Calculated properties

Q: What does PET-MAD-S 1.6 (machine-learned potential) give for Ba3NF3 in Pm-3m, cubic?
A: The volume is 24 Å³ per atom.

Task: estimate the r2SCAN result for Ti2N in P-3m1 (on the lattice of Hf2N).
Answer: mean Fermi velocity 2.262 10⁵ m/s

Q: What does HSEsol+SOC give for LaNi2P2 (lanthanum nickel phosphide) in I4/mmm, tetragonal (+2% biaxial strain parallel to (001), zero out-of-plane strain)?
A: The density of states within about 0.2 eV of the Fermi level is 0.304 states/eV per atom.

Q: What does r2SCAN+D3(BJ)-ATM+SOC give for zircon-type lutetium orthovanadate in I4_1/amd, tetragonal?
A: The computed band gap is 3.3 eV.
Experiment gives it a band gap of 3.76 eV (optical absorption).

Task: estimate the evGW0@r2SCAN result for Mg2HgSeTe2 in P1, triclinic.
Answer: computed band gap 2.2 eV

Task: estimate the PBEsol result for the Sc-Ru-Au compound Sc3Ru2Au in P4/mmm, tetragonal.
Answer: elastic constant C33 223.0 GPa, elastic constant C44 54.42 GPa, Drude plasma energy (along c) 4.715 eV, resistivity times mean free path, ρλ (mean over directions) 14.92 10⁻¹⁶ Ω m², resistivity times mean free path, ρλ (in the basal plane) 14.39 10⁻¹⁶ Ω m² and resistivity times mean free path, ρλ (along c) 16.10 10⁻¹⁶ Ω m²

Task: estimate the PET-MAD-S 1.6 (machine-learned potential) result for Pd8TeS in P-4.
Answer: shear modulus (Hill average) 36.48 GPa, Young's modulus (Hill average) 100.6 GPa, highest zone-centre vibration of the computed cell 261.8 cm⁻¹, energy of mixing from Pd4S and Pd4Te in the P-421c structure 2.879 meV/atom, Poisson's ratio (Hill average) 0.378 and longitudinal speed of sound in a polycrystal 4.226 km/s

Task: estimate the PBEsol result for the Mg-Ir-Pt-In compound Mg4IrPtIn2 in P-6m2, hexagonal.
Answer: lowest optical phonon at the zone centre (negative if imaginary) 53.55 cm⁻¹

Task: estimate the PBEsol result for Rb2AuCl in Cmcm (+1.2% uniaxial strain along [010]).
Answer: volume 36 Å³ per atom

Q: What does PBEsol give for ordered Mg0.25Cd0.25Zn0.5Te in I-4, tetragonal?
A: The computed band gap is 1.3 eV.

Q: What does PBEsol give for KSnAs (potassium tin arsenide) in P3m1, trigonal?
A: The volume is 31 Å³ per atom.
In experiments on KSnAs (P63mc), the volume is 31.21 Å³/atom (diffraction).

Q: What does PET-MAD-S 1.6 (machine-learned potential) give for La2NSeF in C2/m, monoclinic?
A: The volume is 22 Å³ per atom.

Q: What does r2SCAN give for RbK2Cu3As2 (rubidium potassium copper arsenide) in R-3m, rhombohedral (remark: doubtful)?
A: The mean electron effective mass is 0.37 electron masses.

Task: estimate the HSE06 result for CoTlSi in P21/m.
Answer: lowest optical phonon at the zone centre (negative if imaginary) 46.28 cm⁻¹

Q: What does HISS give for TiIrAl5 in P4/mmm?
A: The lowest optical phonon at the zone centre (negative if imaginary) is 143.6 cm⁻¹.

Task: estimate the PBEsol result for Sc4S3O5 in Cm, monoclinic (remark: doubtful: the cell and its end members may not have kept one structure).
Answer: energy of mixing from ScO2 and ScS2 in the C2/m structure 26.82 meV/atom

Q: What does SevenNet-l3i5 (machine-learned potential) give for PbCr2O6 (lead chromium oxide) in P-31m, trigonal (remark: doubtful: it relaxed to a cell whose proportions differ from the given one's by over 8%; without LO-TO splitting)?
A: The highest zone-center phonon frequency is 565 cm⁻¹.

Q: What does PBEsol+DMFT give for the Ni-Cu-Sn compound NiCu2Sn in Amm2, orthorhombic?
A: The largest lasting moment of a d shell in the paramagnet is 0.072 μB, the largest instantaneous moment of a d shell is 0.952 μB and the mass enhancement of the quasiparticles is 1.225.

Q: What does HSE06 give for NaAgPtF6 (sodium silver platinum fluoride) in P312, trigonal (remark: doubtful: two programs disagree under PBEsol)?
A: The computed band gap is 4.2 eV.

Task: estimate the LDA result for La2CuO2 (lanthanum copper oxide) in I4/mmm, tetragonal.
Answer: density of states within about 0.2 eV of the Fermi level 0.420 states/eV per atom

Task: estimate the HSE06 result for Ti7In in Fm-3m (remark: doubtful: the average over energy may be far from the value at the Fermi level itself, and can even change the other way).
Answer: density of states within about 0.2 eV of the Fermi level 0.883 states/eV per atom

Q: What does r2SCAN+D3(BJ)-ATM give for Ca4B2O6BrCl in P3m1?
A: The volume is 15 Å³ per atom.

Task: estimate the AM05+U result for Sn4Zn2S3Se3 in P3m1.
Answer: mean electron effective mass 0.97 electron masses

Task: estimate the r2SCAN result for Ca2NI in P6_3/mmc, hexagonal (at 1.5 GPa).
Answer: change in volume -2.543 %